DFT results

Compound & Symmetry & System & Method & Result & experiment \\
\hline
Fe₃ZnO₄ & C2/c & - & PBE+U & volume 10.6 Å³ per atom & - \\
Ni₂LaB₆ & Immm & - & r2SCAN meta-GGA & bulk modulus 213 GPa & - \\
ZrMgN₂ & I4̄2d & - & r2SCAN meta-GGA & theoretical band gap 2.72 eV & - \\
TiSi2O6 & C2 & compare: mixture & RPBE & volume in RPBE 15.98 Å³ per atom; formation energy in RPBE -2.732 eV per atom & - \\
TiBO3 & C2/c & - & r2SCAN+U & volume 9.5 Å³ per atom & TiBO3 (R-3c): volume = 9.42 Å³/atom (diffraction) \\
Na3GdMn2O6 & P-1 & - & r2SCAN+U+rVV10 & largest atomic moment 6.81 μB; magnetisation 0.00 T; lead of parallel spins over the best other order -24 meV per magnetic atom & - \\
FeGaO₃ (gallium iron oxide) & P6₃/mmc & - & r2SCAN+U & density 5.48 g/cm³; energy above competing phases 124 meV/atom & FeGaO3 (phase not stated): density = 5.53 g/cm³ (Ga(2-x)Fe(x)O3 with x about 1, orthorhombic) \\
Sr2CoTaO6 & Fm-3m & - & r2SCAN+U & formation energy -2.87 eV per atom & - \\